crystal, space group, system, method, remark, result, experimental value
Cd2STe, P-4m2, -, r2SCAN+rVV10, -, conduction-band density-of-states effective mass 0.12 m_e; conduction band effective density of states Nc at 300 K 1e+18 cm⁻³; energy offset of the second conduction band from the first 2.34 eV; effective mass of holes 0.56 m_e; density of states effective mass of holes 1.5 m_e; valence-band effective DOS at 300 K 4.5e+19 cm⁻³, -
BCsFeHO9P2, P2_1/c, -, r2SCAN+U, -, calculated hydrostatic deformation potential of the lowest direct gap (dE/d ln V) -1.96 eV; d ln M/d ln V 0.00; bulk modulus under hydrostatic loading 35.5 GPa, -
Ga6PdRh5, Immm, -, DFT-r2SCAN, -, unscreened plasma frequency 4.76 eV; root mean square (RMS) electron velocity on the Fermi surface 4.99 ×10⁵ m/s; ρ0λ product 13.6 ×10⁻¹⁶ Ω m²; minimum unscreened plasma frequency 4.53 eV; maximum Drude plasma frequency 5.06 eV; resistivity × MFP along the best axis 10.6 ×10⁻¹⁶ Ω m², -
CoRuIr3, C2/m, -, DFT-r2SCAN, -, Co 3d PDOS at EF (states/eV/Co atom) 0.94; Ru 4d PDOS at EF (states/eV/Ru atom) 0.95; Ir 5d PDOS at EF (states/eV/Ir atom) 0.73, -
GaY2Zn, P4/mmm, -, DFT-r2SCAN, -, formation energy per atom -0.54 eV atom⁻¹, -
Ba2F8Hg, Immm, -, DFT-r2SCAN, -, "5p orbital population per Ba atom (occupied states) 5.9; barium 5p band centre (filled states only, Fermi level at zero) -9.04 eV; 5d orbital population per Hg atom (occupied states) 9.3; mercury 5d band centre (filled states only, Fermi level at zero) -6.08 eV; 2p orbital population per F atom (occupied states) 5.7; fluorine 2p band centre (filled states only, Fermi level at zero) -2.18 eV", -
C12H10Li2N4O10, P2_1/m, -, r2SCAN+rVV10, -, atomic volume 9.0 Å³ per atom, "volume 9.64 Å³/atom (293 K, diffraction)"
Y8In2Ga, C2/m, -, DFT-r2SCAN, -, formation energy per atom -0.35 eV atom⁻¹, -
TlCo(SO4)2, C2/m, -, r2SCAN+U shifted to the HSE06 gap, -, static refractive index n(0) 1.91; ε∞ 3.67; refractive index at 589 nm 2.15; birefringence Δn at long wavelengths 0.082; double refraction for 589 nm light 0.145; direct absorption edge (α = 1 μm⁻¹) 2.36 eV, -
AlGa2Mo12Si, Pmmm, -, DFT-r2SCAN, -, Ga-site Vzz 0.02 ×10²¹ V/m²; Al-site Vzz 0.14 ×10²¹ V/m²; electric field gradient asymmetry η at the aluminum nucleus 0.44; absolute value of eQV_zz/h at the aluminum nucleus 0.499 MHz; highest pure quadrupole resonance frequency of aluminum 0.145 MHz; Si-site Vzz -0.21 ×10²¹ V/m², -
BaInPd2Sb, P4/nmm, -, r2SCAN+rVV10, -, mean Bader atomic volume of barium 26.2 Å3; mean Bader atomic volume of palladium 23.7 Å3; mean Bader atomic volume of indium 22.4 Å3; mean Bader atomic volume of antimony 25.7 Å3, -
PtSi4P4, P1, -, DFT-HSE06, -, calculated minimum direct energy gap 0.73 eV; calculated Eg (with SOC) 0.31 eV; calculated smallest direct gap including spin–orbit coupling (SOC) 0.70 eV, -
Al4CrPt2, R-3m, -, DFT-r2SCAN, -, Cr-site μ_spin magnitude (incl. SOC) 3.12 μ_B, -
cubic Laves phase LaPt2, -, -, DFT-r2SCAN, -, atomic volume 19.9 Å³ per atom, volume 19.43 Å³/atom (diffraction)
YPdCuZn, R3m, -, DFT-r2SCAN, "metallic, and in good metals electrons carry most of the heat", ratio of bulk to shear moduli (K/G) 2.65; longitudinal wave velocity 4.22 km/s; sound velocity vT (shear mode) 2.12 km/s; mean sound velocity vm 2.37 km/s; θD 269 K; theoretical minimum κL 0.68 W/(m·K), -
Al8AuRh2, C2/m, -, DFT-r2SCAN, -, calculated Eg (with SOC) 0.00 eV, -
NbSnSb, Fddd, 121Sb Mössbauer spectrum, DFT-r2SCAN, -, chemical isomer shift of antimony with respect to InSb -0.05 mm/s; nuclear quadrupole coupling constant of antimony 6.66 mm/s; Sb-site Vzz -15.2 ×10²¹ V/m²; electric field gradient asymmetry η at the antimony nucleus 0.71, -
Al4InTe7, Pmn2_1, -, DFT-HSE06, -, calculated minimum direct energy gap 0.61 eV, -
Nb14PdW, Cmmm, -, DFT-r2SCAN, -, Nb 4d PDOS at EF (states/eV/Nb atom) 0.87; W 5d PDOS at EF (states/eV/W atom) 0.48; Pd 4d PDOS at EF (states/eV/Pd atom) 0.25, -
CsDyCdSe3, Cmcm, -, r2SCAN+rVV10, -, K0 28 GPa, -
AlCuP2Rb2, Ibam, -, r2SCAN+rVV10, -, average Bader charge of Rb 0.71 e; average Bader charge of Cu 0.24 e; average Bader charge of Al 2.14 e; average Bader charge of P -1.90 e, -
Ba4Pd3Ag, Pmm2, -, DFT-r2SCAN, -, average Bader charge of Ba 1.15 e; average Bader charge of Pd -1.22 e; average Bader charge of Ag -0.93 e, -
Au3BiSr2Zn4, P-4m2, -, DFT-r2SCAN, -, color coordinate L* 83; CIELAB a* -2; color parameter b* -2; C* 3, -
Ag5BaGa2, Immm, -, DFT-r2SCAN, -, "5p orbital population per Ba atom (occupied states) 6.0; barium 5p band centre (filled states only, Fermi level at zero) -13.60 eV; 4d orbital population per Ag atom (occupied states) 9.8; silver 4d band centre (filled states only, Fermi level at zero) -4.86 eV; 4s orbital population per Ga atom (occupied states) 1.5; gallium 4s band centre (filled states only, Fermi level at zero) -6.30 eV", -